Calculated properties

According to HSEsol, ordered Mg0.4Hg0.2Zn0.4Se in #119 has a computed Eg of 1.77 eV. According to r²SCAN, ordered CuNbSe0.5S2.5 in #8 has a ΔHf of -0.80 eV per atom. According to HSE, the Zr-Ir-Al compound ZrIr6Al in #123 (uniaxial strain ε = +2% along [001]) has a computed Eg of 0.00 eV. According to r²SCAN, TiIrRhAl in I-4m2 (on the lattice of TiIrRhGa) has an average nearest-neighbour interatomic distance of 2.656 Å and an average of the 12 shortest interatomic distances from the Al site of 2.734 Å. At the rev-vdW-DF2 level, ordered SnSe0.5Te0.5 in #31 (remark: doubtful: the gap is so narrow that the bands may be inverted) shows an electron effective mass m* of 0.19 m_e. According to BEEF-vdW, BiTeSe3 in #11 has a ΔHf of -0.10 eV per atom. At the PET-OMAD-S (machine-learned potential) level, the Pt-Cu-Al compound Pt4Cu3Al in #139 shows an elastic tensor component C44 of 96.63 GPa, a Poisson's ratio from the Hill-averaged bulk and shear moduli of 0.342, a longitudinal wave velocity of the polycrystalline aggregate of 4.351 km/s, a speed of sound (shear waves, polycrystal) of 2.133 km/s and a θD from the mean sound velocity of 300.3 K. According to GGA-PBEsol, the Fe-Co-Pt-Ni compound Fe2Co3PtNi2 in #65 (remark: without LO-TO splitting) has a highest Γ-point phonon frequency of 276 cm^-1. At the rev-vdW-DF2 level, ordered Sb2S1.5SeTe0.5 in #156 shows a ρ of 5.329 g cm⁻³, an average nearest-neighbour interatomic distance of 2.818 Å, a lattice constant a of 4.017 Å, a c-axis length of 19.37 Å and an average distance from the Sb site to its first coordination shell of 2.852 Å. At the SevenNet-l3i5 (machine-learned potential) level, titanium thallium bromide (TiTlBr6) in #148 shows an elastic tensor component C11 of 3.17 GPa, an elastic tensor component C12 of 1.65 GPa, an elastic tensor component C13 of 2.11 GPa, an elastic tensor component C33 of 6.26 GPa and an elastic tensor component C44 of 0.56 GPa. At the PET-OMat-S (machine-learned potential) level, Rb2TiBrCl5 in I4mm (+2.25% uniaxial strain along [110]) shows an energy difference ΔE with respect to the unstrained lattice of 0.470 meV atom⁻¹ and a σ (uniaxial, tension positive) of 0.221 GPa. At the SevenNet-l3i5 (machine-learned potential) level, Hf6NiAs2 in P-62m shows an elastic tensor component C44 of 48.90 GPa, a Poisson's ratio from the Hill-averaged bulk and shear moduli of 0.365, a longitudinal wave velocity of the polycrystalline aggregate of 3.716 km/s, a speed of sound (shear waves, polycrystal) of 1.713 km/s and a θD from the mean sound velocity of 215.7 K. Measurements on unstrained Cr2N (P-31m) find a volume of 9.97 Å³/atom (diffraction). At the GGA-PBEsol level, beta-dichromium nitride in #162 (uniaxial strain ε = +1% along [1-100]) shows a cell volume per atom of 9.4 Å³ per atom. According to GGA-PBEsol, RuCoNiCu2Al5 in Amm2 (-3.6% uniaxial strain along [001]) has a N(E) within ~0.2 eV of EF of 0.289 states/eV per atom, a largest on-site spin moment of 0.000 μB, an energy difference ΔE with respect to the unstrained lattice of 11.40 meV atom⁻¹ and a σ (uniaxial, tension positive) of -8.270 GPa. At the HSE06+D3(BJ) level, C4H5NO4S in #2 shows a ΔHf of -0.52 eV per atom. In experiments on unstrained Ca3SnO (Pm-3m), the volume is 22.59 Å³/atom (diffraction). According to DFT-LDA, antiperovskite Ca3SnO in Pm-3m (+0.75% uniaxial strain along [111]) has a cell volume per atom of 21.0 Å³ per atom. According to TPSS, the Ru-Ag-Cu compound RuAg2Cu3 in #156 (remark: doubtful) has a spin polarization near the Fermi level of 5.36 %. According to rVV10, C13H9BrN2O2Te in #14 has a bulk modulus B0 of 15 GPa. According to GGA-PBEsol, HfTa in Pm-3m has a computed Eg of 0.00 eV. At the DFT-LDA level, strontium scandium oxide (Sr2Sc2O5) in #123 shows a computed direct band gap of 1.963 eV. According to HSE06@PBE, NaLiSn4Cl10 in I422 has a computed direct band gap of 3.695 eV. At the evGW@r2SCAN level, CdIn2GeP4 in #121 (using the CdIn2GeAs4 cell parameters) shows a computed Eg of 0.82 eV. According to MACE-MPA-0+D3(BJ) (machine-learned potential), wurtzite-stannite Cu2ZnGeS4 in Pmn21 (+0.8% uniaxial strain along [010]) has an energy difference ΔE with respect to the unstrained lattice of 0.300 meV atom⁻¹ and a σ (uniaxial, tension positive) of 0.657 GPa. At the r²SCAN level, In3Al3As4P2 in Cm shows a lattice constant a of 15.26 Å, a length of lattice vector b of 4.104 Å, a c-axis length of 9.807 Å, a ρ of 4.424 g cm⁻³, an average nearest-neighbour interatomic distance of 2.460 Å and a conventional unit cell angle β of 105.9 deg.